Calculated properties

Formula; Symmetry; Theory; Remark; Result; experiment
P-3m1 TiSe2(0001) on R-3m LaSb5O12(10-11); -; r2SCAN+rVV10; -; "shortest distance across 1.74 Å; interface dipole -1.37 eV"; -
cubic Mo3Ga (110) grown on tetragonal Ta5Ge3 (110); -; r2SCAN+rVV10; -; "work of separation 5.29 J/m²; shortest distance across 2.52 Å; contact potential -1.03 eV"; -
NbGe2–Ge (001) interface; -; r2SCAN with HSE06 band edges; -; "electron barrier 0.626 eV; hole barrier 0.0267 eV"; -
cubic Li (100) grown on cubic Cr3Si (110), coincidence cell 3; -; r2SCAN+rVV10; -; "work of separation 2.32 J/m²; shortest distance across 2.51 Å; contact potential -1.24 eV"; -
B1 PbTe; -; HSE06; -; "complexity factor of the electrons in HSE06 5.3; electron mass in HSE06, in the lightest direction 0.05 mₑ; electron mass in HSE06, in the heaviest direction 0.05 mₑ; least vertical distance from the electrons' band to the next, near its edge, in HSE06 1.33 eV; assured complexity factor of the electrons in HSE06 5.3; assured density-of-states mass of the electrons in HSE06 0.14 mₑ"; -
δ-LaB3O6; -; r2SCAN; -; volume 9.1 Å³ per atom; LaB3O6 (C2/c): volume = 10.53 Å³/atom (diffraction)
Cr(110) on TaN(001) (rock salt structure); -; r2SCAN+rVV10; -; "contact angle 85.9 degrees; spacing 2.26 Å"; -
AsTeSe2; P1; r2SCAN+D4; -; volume 33.6 Å³ per atom; -
I41md TaP(001) on Pmn21 Ag3AsS4(110); -; r2SCAN+rVV10 with HSE06 band edges; this method failed a lab check: a barrier's change between two metals on one substrate; "electron barrier 0.972 eV; hole barrier 0.616 eV"; -
Ba0.5Ca0.5HfO3–CaSnO3 heterointerface, (001) orientation, at the in-plane lattice constant of KSbO3; -; a dielectric-dependent hybrid + SOC; -; "hole barrier from the first layer into the second 0.342 eV; calculated first layer's gap 5.87 eV; calculated second layer's gap 4.94 eV"; -
P212121 KAs(010) on R-3m Sb2Te3(0001); -; r2SCAN+rVV10 with HSE06 band edges; -; "valence offset (film less substrate) 0.418 eV; conduction offset (film less substrate) 1.55 eV"; -
cubic ScF3 (110) grown on SiO2 (100) [P41212]; -; r2SCAN+rVV10; -; shortest distance across 1.63 Å; -
cubic NiAl (110) grown on rhombohedral TeO3 (12-32); -; r2SCAN+rVV10; this method failed a lab check: work of separation; work of separation 4.91 J/m²; -
monoclinic CuAl (001)/tetragonal AgGaS2 (101); -; r2SCAN+rVV10 with HSE06 band edges; this method failed a lab check: a barrier's change between two metals on one substrate; "electron barrier 0.803 eV; hole barrier 1.47 eV"; -
cubic Ir (100) grown on rhombohedral As (0001); -; r2SCAN+rVV10; -; "work of separation 2.74 J/m²; shortest distance across 2.36 Å; contact potential 1.31 eV"; -
a-Y0.8Al0.2O1.5 gate dielectric on GaN; -; r2SCAN with hybrid band edges; a learned potential made the glass; hole barrier 1.09 eV; -